ordered Hf₀.₇₅Zr₀.₂₅S₁.₂₅Te₀.₇₅ in P3m1 | r²SCAN+D3(BJ) | formation energy: -1.54 eV per atom
CuCd₂InSe₄ in Cm | r2SCAN (remark: without LO-TO splitting) | highest phonon wavenumber at q = 0 (without LO–TO splitting): 205 cm-1
Cu₂CdSnS₂TeSe in P1 | HSE06 | formation energy: -0.47 eV per atom
WNi in Cmcm | PBEsol | lowest zone-center optical phonon frequency (negative if imaginary): 82.85 cm-1 | electron-phonon mass enhancement parameter λ: 0.380 | 300 K electron mean free path: 5.923 nm
NaScMnCl₆ in P312 | PBEsol | net spin moment: 0.56 Bohr magnetons per atom
SrAl₂HfO₆ in R3 | r2SCAN | average volume per atom: 10.5 Å³ per atom
TiPt₂S₂Se₄ in P3m1 | revTPSS (remark: doubtful: it includes the strain energy of another functional's geometry) | formation energy: -0.61 eV per atom
TaS₂ in R3̄m | r²SCAN+rVV10 | average volume per atom: 19.9 Å³ per atom [measured: TaS2 (Fmm2): volume 35.06 Å³/atom (diffraction)]
InGaS₂Se in Cm, +1.5% biaxial strain in the (001) plane | MACE-MPA-0 (machine-learned potential) (remark: without LO-TO splitting) | highest phonon wavenumber at q = 0 (without LO–TO splitting): 306 cm-1
Ag2BiAsO6 in C2, +2.4% uniaxial strain along [100] | r2SCAN | lowest zone-center optical phonon frequency (negative if imaginary): 63.78 cm-1
Na₂Pt₃Se₄ in Fmmm | HSE06 | theoretical minimum vertical band gap: 1.454 eV
CsClF in I4/mmm | EV93 (remark: doubtful) | orientationally averaged effective hole mass (harmonic average): 7.629 m0